We ran PET-OMat-S (machine-learned potential) on CoNiO4Zn (Imma) and found that its mean atomic volume is 10.1 A^3/atom. When Al5CuMoW (P4/mmm) (+1.6% biaxial strain in the (001) plane) is calculated with PBE, the mean atomic volume is 15.1 A^3/atom. When cinnabar-type mercury selenide (P3_221) is calculated with PET-MAD-S 1.6+D3(BJ) (machine-learned potential), the mean atomic volume is 26.7 A^3/atom. Measurements on HgSe (F-43m) find a volume of 28.15 Å³/atom (diffraction). We ran SevenNet-0 (machine-learned potential) on full-Heusler MnPd2Sb and found that its mean atomic volume is 17.0 A^3/atom. As measured, MnPd2Sb (Fm-3m) has a volume of 16.48 Å³/atom (diffraction). When FeNiPdPt (Pmm2) is calculated with EAM (force field), the mean atomic volume is 13.0 A^3/atom. We ran PBE+D3(BJ) on AsIn4P2Sb (Pm) and found that its mean atomic volume is 28.4 A^3/atom. We ran LDA on LaY (P-6m2) (at 4 GPa) and found that its mean atomic volume is 28.6 A^3/atom. When niobium nitride (NbN) (Fm-3m) is calculated with PBE, the mean atomic volume is 11.0 A^3/atom. Measurements on NbN (Fm-3m) find a volume of 10.47 Å³/atom (diffraction). When WCrO6 (P4/mmm) (-3% biaxial strain in the (001) plane) is calculated with PBE, the mean atomic volume is 12.2 A^3/atom. When TaW2Mo2C5 (P-6m2) is calculated with r2SCAN, the mean atomic volume is 10.6 A^3/atom. We ran PBE on MoO6Te (P4/mmm) and found that its mean atomic volume is 14.7 A^3/atom. We ran SevenNet-l3i5 (machine-learned potential) on HfO2 (P42/nmc) and found that its mean atomic volume is 11.3 A^3/atom. Experiment gives HfO2 (P21/c) a volume of 11.53 Å³/atom (diffraction). When InY3Al2N6 (P3m1) is calculated with PBEsol, the mean atomic volume is 14.9 A^3/atom. When B27 iron monoboride (no spin) is calculated with PBEsol, the mean atomic volume is 7.7 A^3/atom. As measured, FeB (Pnma) has a volume of 8.23 Å³/atom (300 K, diffraction). When NiAs-type chromium monotelluride is calculated with PBEsol, the mean atomic volume is 20.8 A^3/atom. Measurements on it find a volume of 21.31 Å³/atom (diffraction). When Co3PtGeSi3 (R3) (+1.2% biaxial strain in the (0001) plane) is calculated with PBE, the mean atomic volume is 12.4 A^3/atom.